* tetragonal Bi2O2Te in I4/mmm, +0.8% (001) biaxial strain: r²SCAN a 4.020 Å, cell parameter along the c axis 12.71 Å, density 9.340 g/cm^3, average nearest-neighbor distance 2.569 Å, minimum distance from O to its nearest neighbors 2.348 Å, maximum first-shell O–neighbour separation r_max 2.348 Å [experiment: unstrained Bi2O2Te (tetragonal layered, I4/mmm): a = 3.98, c = 12.7 Å]
* tetragonal Sc2RhNi in P4/mmm: GGA-PBEsol a 3.149 Å, cell parameter along the c axis 6.341 Å, density 6.643 g/cm^3, average nearest-neighbor distance 2.725 Å
* EuGe2-type BaSi2, at 2 GPa: r²SCAN a 4.018 Å, cell parameter along the c axis 5.285 Å, density 4.349 g/cm^3, average nearest-neighbor distance 2.699 Å, minimum distance from Ba to its nearest neighbors 3.280 Å, maximum first-shell Ba–neighbour separation r_max 3.280 Å [experiment: BaSi2 (P-3m1) at ambient pressure: a = 4.065, c = 5.347 Å (polycrystal, powder XRD); BaSi2 (high-pressure form, EuGe2 type, P-3m1): density 4.26 g/cm³]
* HgMg3Se3Te in P3m1, -1.2% biaxial strain in the (11-20) plane: HSE a 4.324 Å, cell parameter along the c axis 13.82 Å, density 4.678 g/cm^3, average nearest-neighbor distance 2.615 Å, minimum distance from Hg to its nearest neighbors 2.663 Å, maximum first-shell Hg–neighbour separation r_max 2.763 Å
* orthorhombic ordered Sn0.25Ge0.375Si0.375 in Amm2: r²SCAN a 4.108 Å, b lattice parameter 8.195 Å, cell parameter along the c axis 11.67 Å, density 4.559 g/cm^3, average nearest-neighbor distance 2.482 Å, Sn–neighbour distance averaged over the 4 closest atoms 2.581 Å
* orthorhombic BiGaO3 in Pmc21: HSE a 3.621 Å, b lattice parameter 5.869 Å, cell parameter along the c axis 6.081 Å, density 8.395 g/cm^3, average nearest-neighbor distance 1.945 Å
* monoclinic Sc2InAlN4 in Pm, under uniaxial strain of -1% in the [010] direction: r²SCAN a 5.264 Å, b lattice parameter 3.397 Å, cell parameter along the c axis 6.019 Å, density 4.439 g/cm^3, average nearest-neighbor distance 1.998 Å, minimum distance from N to its nearest neighbors 1.885 Å
* orthorhombic WGe5C6 in C222: r²SCAN a 4.604 Å, b lattice parameter 13.98 Å, cell parameter along the c axis 4.615 Å, density 6.922 g/cm^3, average nearest-neighbor distance 1.999 Å, minimum distance from Ge to its nearest neighbors 1.990 Å
* triclinic ZrAuCl6 in P-1: r2SCAN+D3(BJ) a 5.994 Å, b lattice parameter 6.447 Å, cell parameter along the c axis 6.615 Å, density 4.137 g/cm^3, average nearest-neighbor distance 2.422 Å, minimum distance from Au to its nearest neighbors 2.433 Å
* monoclinic Li3PTeSe3 in Cm, +0.75% (100) biaxial strain: r²SCAN a 8.619 Å, b lattice parameter 8.666 Å, cell parameter along the c axis 6.782 Å, density 3.482 g/cm^3, average nearest-neighbor distance 2.376 Å, minimum distance from Te to its nearest neighbors 2.462 Å
* trigonal BaSrSeSO8 in P3m1: r²SCAN a 5.542 Å, cell parameter along the c axis 8.037 Å, density 3.604 g/cm^3, average nearest-neighbor distance 1.740 Å, minimum distance from Se to its nearest neighbors 1.638 Å, maximum first-shell Se–neighbour separation r_max 1.640 Å
* tetragonal YZnGa5 in P4/mmm: r²SCAN a 4.430 Å, cell parameter along the c axis 6.731 Å, density 6.322 g/cm^3, average nearest-neighbor distance 2.709 Å
* tI16-B2CO, at 5 GPa: r²SCAN a 3.686 Å, cell parameter along the c axis 7.431 Å, density 3.264 g/cm^3, average nearest-neighbor distance 1.580 Å, minimum distance from O to its nearest neighbors 1.645 Å, maximum first-shell O–neighbour separation r_max 1.645 Å
* cubic Cu3SbS4 in P-43m: r²SCAN a 5.373 Å, density 4.716 g/cm^3, average nearest-neighbor distance 2.308 Å, S–neighbour distance averaged over the 4 closest atoms 2.329 Å [experiment: Cu3SbS4 (famatinite, I-42m): density 4.57 g/cm³]
* rhombohedral ScInS2 in R3m: GGA-PBEsol a 3.666 Å, cell parameter along the c axis 22.23 Å, density 4.311 g/cm^3, average nearest-neighbor distance 2.692 Å
* tetragonal BeHgS2 in I-42d: r²SCAN a 5.482 Å, cell parameter along the c axis 10.23 Å, density 5.915 g/cm^3, average nearest-neighbor distance 2.232 Å
* rhombohedral KIrSe2 in R-3m: r²SCAN a 3.880 Å, cell parameter along the c axis 21.11 Å, density 7.046 g/cm^3, average nearest-neighbor distance 2.711 Å
* hexagonal TaAu2 in P6/mmm: r²SCAN a 4.646 Å, cell parameter along the c axis 2.748 Å, density 18.58 g/cm^3, average nearest-neighbor distance 2.704 Å, Ta–neighbour distance averaged over the 14 closest atoms 2.976 Å
* In3Al2P2Sb3 in R3m: r²SCAN a 4.331 Å, cell parameter along the c axis 53.47 Å, density 4.735 g/cm^3, average nearest-neighbor distance 2.619 Å
* rhombohedral SrLa2SnO6 in R3: HSE a 5.985 Å, cell parameter along the c axis 15.22 Å, density 6.123 g/cm^3, average nearest-neighbor distance 2.178 Å
* ScAlN2 in P4/mmm, -0.8% biaxial strain in the (001) plane: r²SCAN a 3.025 Å, cell parameter along the c axis 4.348 Å, density 4.171 g/cm^3, average nearest-neighbor distance 2.139 Å, minimum distance from N to its nearest neighbors 2.139 Å, maximum first-shell N–neighbour separation r_max 2.174 Å
* monoclinic CdSbP in C2, under uniaxial strain of +1.5% in the [100] direction: HSE a 4.843 Å, b lattice parameter 11.52 Å, cell parameter along the c axis 6.256 Å, density 5.422 g/cm^3, average nearest-neighbor distance 2.469 Å, minimum distance from Cd to its nearest neighbors 2.666 Å
* orthorhombic Sn2Pb3Si3 in Cmm2, +1% (001) biaxial strain: r²SCAN a 8.864 Å, b lattice parameter 8.958 Å, cell parameter along the c axis 6.302 Å, density 6.261 g/cm^3, average nearest-neighbor distance 2.606 Å, minimum distance from Si to its nearest neighbors 2.456 Å
* fluorite-type PtIn2, +2.4% (111) biaxial strain: r²SCAN a 6.456 Å, density 10.50 g/cm^3, average nearest-neighbor distance 2.754 Å, minimum distance from Pt to its nearest neighbors 2.754 Å, maximum first-shell Pt–neighbour separation r_max 2.810 Å, strain perpendicular to the (111) plane -2.557 % [experiment: unstrained PtIn2 (C1 (fluorite or antifluorite type), Fm-3m): a = 6.35 Å; unstrained PtIn2 (damiaoite, Fm-3m): density 10.94 g/cm³ (given as specific gravity)]